Computed values

Si3C2Ge (Imm2), -3% biaxial strain in the (001) plane by r²SCAN -> volume 12.6 Å³ per atom
Hf2TaNi2Si3 (Cm), -2.4% biaxial strain in the (001) plane by PBEsol -> volume 14.0 Å³ per atom
SrPbTi2S6 (P4/mmm), pressurized to 2 GPa by PET-MAD-S 1.6 (machine-learned potential) -> volume 21.2 Å³ per atom
Li2La2Ti3Se10 (I4/mmm), pressurized to 4 GPa by PBEsol -> volume 20.4 Å³ per atom
TiSiO4 (P2) by SevenNet-l3i5+D3(BJ) (machine-learned potential) -> volume 15.3 Å³ per atom
K3NbO8 (I-42m) by MACE-MPA-0 (machine-learned potential) -> volume 16.3 Å³ per atom
ScAlO3 (R3c) by SevenNet-l3i5 (machine-learned potential) -> volume 10.0 Å³ per atom; vs experimental value: ScAlO3 (Pnma): volume = 9.30 Å³/atom (293 K, diffraction)
AlBNSb (P-6m2) by PET-MAD-S 1.6+D3(BJ) (machine-learned potential) -> volume 16.9 Å³ per atom
Ti3Mo3C4Si2 (P3m1) by PBEsol -> volume 11.7 Å³ per atom
Pt3Ag (Pm-3m) by LDA -> volume 15.0 Å³ per atom; vs experimental value: volume = 14.83 Å³/atom (diffraction)
zinc-blende ScN by PBEsol -> volume 14.2 Å³ per atom; vs experimental value: ScN (Fm-3m): volume = 10.94 Å³/atom (diffraction)
In3Cu5O4 (Cm) by MACE-MPA-0 (machine-learned potential) -> volume 16.4 Å³ per atom
Al3NSb2 (P3m1) by MACE-MPA-0 (machine-learned potential) (remark: doubtful: it relaxed to a cell whose proportions differ from the given one's by over 8%) -> volume 21.7 Å³ per atom
SnSi2Ge3 (I-4m2), (001) biaxial strain, ε = +1.5% by PBE -> volume 24.8 Å³ per atom
NbMoReWS8 (Pmm2) by r²SCAN+D3(BJ) -> volume 17.9 Å³ per atom
Ta2TiCN2 (Pm) by MACE-MPA-0 (machine-learned potential) -> volume 11.4 Å³ per atom